First-principles data

[HSEsol] YTaN2O [P2_1/c, no. 14]: calculated energy gap = 2.65 eV; vs experiment: YTaN2O (alloy, Pnma): band gap 2.1 eV (diffuse reflectance)
[TASK] Sr3AsClBr2 [P4/mmm], -1% biaxial strain in the (001) plane: calculated direct gap Eg,dir = 2.777 eV
[GGA-PBEsol] CoNi12Au3 [P4/mmm, no. 123]: softest optical mode frequency at q = 0 (negative if unstable) = 66.01 cm⁻¹
[DFT-LDA] PbCdS2 [P4/mmm, no. 123]: D(E) averaged from about 0.2 eV below to about 0.2 eV above EF = 0.153 states/eV per atom, ⟨vF⟩ = 6.995 10⁵ m/s
[OFR2] Ag4Si2TeSe5 [Cm, no. 8] (remark: doubtful: the gap is so narrow that the bands may be crossed or inverted): calculated energy gap = 0.04 eV
[r2SCAN meta-GGA] Ti4Ni2Si3Ge [Amm2, no. 38], at the lattice parameters of Ti4Pd2Si3Ge: D(E) averaged from about 0.2 eV below to about 0.2 eV above EF = 0.518 states/eV per atom
[revTPSS] TlAu2PO4 [I-42m]: directional harmonic mean hole mass ⟨1/mh*⟩⁻¹ = 1.075 mₑ, median photon energy hν for optical transitions = 4.808 eV
[GGA-PBEsol] BaInTe2F [P4/mmm, no. 123]: volume per atom = 29.3 Å³ per atom
[MACE-MPA-0+D3(BJ) (machine-learned potential)] MgSn5O6 [P4mm], +1% biaxial strain in the (001) plane: elastic strain energy = 1.544 meV atom⁻¹, mean in-plane normal stress in the tension-positive convention = 1.339 GPa
[r2SCAN+SOC] VSTe [P2/m, no. 10]: calculated energy gap = 0.00 eV
[r2SCAN meta-GGA] K2PbCd2Te4 [C2/m, no. 12]: calculated energy gap = 1.43 eV
[GGA-PBEsol] Sr2PdLiAs2 [P-6m2], +1% uniaxial strain along [010]: volume per atom = 23.1 Å³ per atom
[SevenNet-0+D3(BJ) (machine-learned potential)] Ba2Zn2PAsO [Cm]: softest optical mode frequency at q = 0 (negative if unstable) = -99.07 cm⁻¹
[GGA-PBEsol] SrPdIn3Ga [Cm, no. 8], -1% uniaxial strain parallel to [010]: volume per atom = 22.7 Å³ per atom
[MACE-MPA-0 (machine-learned potential)] HgMg2SeTe2 [C222, no. 21] (remark: without LO-TO splitting): highest phonon wavenumber at q = 0 (without LO–TO splitting) = 283 cm⁻¹
[HSE06 hybrid DFT] SrAu2GeO4 [I222, no. 23]: calculated direct gap Eg,dir = 2.225 eV
[GGA-PBEsol] CaSn2S3 [P-3m1, no. 164]: calculated direct gap Eg,dir = 0.300 eV
[HSE06 hybrid DFT] Y3PdIn5 [P-62m, no. 189], -1.5% uniaxial strain parallel to [1-100]: volume per atom = 23.8 Å³ per atom
[HSE06 hybrid DFT] CrCu2ZnN [P4/mmm, no. 123], (001) biaxial strain, ε = -3%: calculated energy gap = 0.00 eV
[GGA-PBEsol] CoRh4Ni2Cu [P4mm, no. 99], at the lattice parameters of CoPt4Ni2Cu: transverse sound velocity vt of the polycrystalline aggregate = 2.838 km/s, θD from the mean sound velocity = 401.1 K
[HISS] NiAg [Pmma, no. 51] (remark: doubtful: the cell isn't fully relaxed): softest optical mode frequency at q = 0 (negative if unstable) = 73.28 cm⁻¹
[SevenNet-0 (machine-learned potential)] CuGeF6 [P-3, no. 147]: Voigt–Reuss–Hill shear modulus = 19.42 GPa, VRH Young's modulus = 43.82 GPa, maximum zone-centre vibrational frequency of the computational cell = 624.3 cm⁻¹, energy relative to the R-3 ordering = 151.1 meV atom⁻¹, νH = 0.129, longitudinal wave velocity of the polycrystalline aggregate = 3.400 km/s
[GGA-PBEsol] Mg2Cd3Te5 [I-4m2]: Voigt–Reuss–Hill shear modulus = 12.98 GPa, VRH Young's modulus = 35.05 GPa, C11 = 60.65 GPa, C12 = 23.61 GPa, C13 = 33.63 GPa
[HSE06 hybrid DFT] MgAl2Se4 [P-42m], P222 order: volume per atom = 25.3 Å³ per atom
[PET-OMat-S (machine-learned potential)] Zr4Fe2IrRh [P4/mmm]: formation energy from the elements = -0.52 eV/atom
[HSE06 hybrid DFT] Zn2SnSe4 [I-4, no. 82]: calculated direct gap Eg,dir = 1.767 eV
[GGA-PBEsol] Hf2Nb2Si3 [C2/m, no. 12]: D(E) averaged from about 0.2 eV below to about 0.2 eV above EF = 0.392 states/eV per atom
[SevenNet-0+D3(BJ) (machine-learned potential)] Hg4Sn4PNAs6 [P1, no. 1]: softest optical mode frequency at q = 0 (negative if unstable) = 17.12 cm⁻¹
[HISS] C6Al2Cl10N2S4 [P-1, no. 2], at a pressure of 6 GPa: calculated direct gap Eg,dir = 1.823 eV, directional harmonic mean hole mass ⟨1/mh*⟩⁻¹ = 3.301 mₑ
[GGA-PBEsol] Ni3Sb4 [C2/m, no. 12], at a pressure of 2.5 GPa: D(E) averaged from about 0.2 eV below to about 0.2 eV above EF = 0.473 states/eV per atom
[r2SCAN meta-GGA] ordered PbGe0.4Sn0.6 [Imm2, no. 44], (010) biaxial strain, ε = -1%: unit cell dimension a = 4.577 Å, b = 4.693 Å, c-axis lattice parameter = 33.05 Å, mass density = 7.193 g/cm3, mean nearest-neighbor separation = 2.806 Å, minimum first-shell distance around Sn = 2.712 Å
[r2SCAN meta-GGA] Fe4Sb4Se3S [P1, no. 1], at a pressure of 10 GPa (remark: doubtful): directional harmonic mean hole mass ⟨1/mh*⟩⁻¹ = 0.871 mₑ